Computed values

Q: What does HSE06 hybrid DFT give for Bi$_2$CdHfO$_6$ in R3?
A: The calculated E$_{gap}$ is 4.24 eV.

Task: estimate the HSE06 hybrid DFT result for In$_2$O$_4$Sr in Fd$\bar{3}$m.
Answer: calculated E$_{gap}$ 3.33 eV
As measured, In2O4Sr (tunnel structure, Pnma) has a band gap of 3.6 eV.

Task: estimate the r2SCAN meta-GGA result for AgMgZn in Imma.
Answer: calculated E$_{gap}$ 0.00 eV

Q: What does HSE06 hybrid DFT give for F$_5$I$_2$OTa in Cm?
A: The calculated E$_{gap}$ is 2.43 eV.

Task: estimate the HSE06 hybrid DFT result for Cs$_2$F$_4$Zn in I4/mmm.
Answer: calculated E$_{gap}$ 7.07 eV

Q: What does DD-RSH-CAM with spin-orbit coupling give for CsTe$_2$Y in R$\bar{3}$m?
A: The calculated E$_{gap}$ is 2.04 eV.

Q: What does HSE06 hybrid DFT give for Cs$_3$S$_3$Si in C2/m?
A: The calculated E$_{gap}$ is 3.44 eV.

Q: What does HSE06 hybrid DFT give for Cs2K8U5O20 in Pmmn?
A: The calculated E$_{gap}$ is 3.78 eV.

Task: estimate the HSE06 hybrid DFT result for F$_3$NbO in Fmmm.
Answer: calculated E$_{gap}$ 4.69 eV

Task: estimate the r2SCAN meta-GGA result for F$_3$LiNa$_2$ in C2/m.
Answer: calculated E$_{gap}$ 7.83 eV

Task: estimate the HSE06 hybrid DFT result for KPb2Cl5 in P21/c.
Answer: calculated E$_{gap}$ 4.59 eV
Experimentally, KPb2Cl5 (P21/c) has a band gap of 4.79 eV (monoclinic).

Task: estimate the DD-r2SCANH with spin-orbit coupling result for TlC2O2 in C2/m.
Answer: calculated E$_{gap}$ 3.52 eV

Q: What does HSE06 hybrid DFT give for AuNaS in Cmcm?
A: The calculated E$_{gap}$ is 2.96 eV.

Q: What does DD-r2SCANH with spin-orbit coupling give for BiCl3 in P63/m?
A: The calculated E$_{gap}$ is 3.70 eV.

Q: What does r2SCAN+rVV10 give for K$_4$MgSb$_2$ in R$\bar{3}$m?
A: The calculated E$_{gap}$ is 0.93 eV.

Task: estimate the HSE06 hybrid DFT result for CsCl-type BrTl in Pm$\bar{3}$m.
Answer: calculated E$_{gap}$ 2.46 eV
As measured, it has a band gap of 2.68 eV.

Q: What does HSE06 hybrid DFT give for AlGaNb$_2$Pt$_2$ in P$\bar{4}$m2?
A: The calculated E$_{gap}$ is 0.74 eV.

Task: estimate the HSE06 hybrid DFT result for Ga$_2$HgO$_4$ in Fd$\bar{3}$m.
Answer: calculated E$_{gap}$ 2.20 eV

Q: What does HSE06 hybrid DFT give for AsIrTe in Pmn2$_1$?
A: The calculated E$_{gap}$ is 0.62 eV.

Task: estimate the HSE06 hybrid DFT result for Br$_2$INaSn in Cc.
Answer: calculated E$_{gap}$ 2.63 eV

Q: What does HSE06 hybrid DFT give for F$_7$K in I$\bar{4}$3m?
A: The calculated E$_{gap}$ is 4.29 eV.

Task: estimate the r2SCAN meta-GGA result for Pt$_3$Y$_2$ in Immm.
Answer: calculated E$_{gap}$ 0.00 eV

Task: estimate the r2SCAN meta-GGA result for GeRb$_2$Se$_4$Sr in P2$_1$2$_1$2.
Answer: calculated E$_{gap}$ 2.26 eV

Q: What does HSE06 hybrid DFT give for Ba$_2$O$_6$PY in Fm$\bar{3}$m?
A: The calculated E$_{gap}$ is 6.06 eV.

Q: What does HSE06 hybrid DFT give for Cs2InCl4 in C2/m?
A: The calculated E$_{gap}$ is 1.88 eV.

Task: estimate the r2SCAN meta-GGA result for LiO$_3$RbTe in R3m.
Answer: calculated E$_{gap}$ 3.23 eV

Q: What does r2SCAN meta-GGA give for OPb in P2$_1$3?
A: The calculated E$_{gap}$ is 2.69 eV.
As measured, OPb (tetragonal alpha-OPb (litharge), P4/nmm) has a band gap of 1.8 eV (single crystal, reflectivity).

Task: estimate the DD-r2SCANH with spin-orbit coupling result for AgAlBe$_3$S$_5$ in P31m.
Answer: calculated E$_{gap}$ 3.76 eV

Task: estimate the HSE06 hybrid DFT result for La$_2$Mo$_4$O$_{16}$Pb in C2.
Answer: calculated E$_{gap}$ 4.25 eV

Task: estimate the DFT (PBEsol) result for PdRh$_3$Sr$_2$ in R$\bar{3}$m.
Answer: calculated E$_{gap}$ 0.00 eV

Task: estimate the r2SCAN+rVV10 result for AuO$_2$Sr in P4/mmm.
Answer: calculated E$_{gap}$ 0.00 eV

Q: What does HSE06 hybrid DFT give for AgCd$_3$LuSe$_5$ in P3m1?
A: The calculated E$_{gap}$ is 1.56 eV.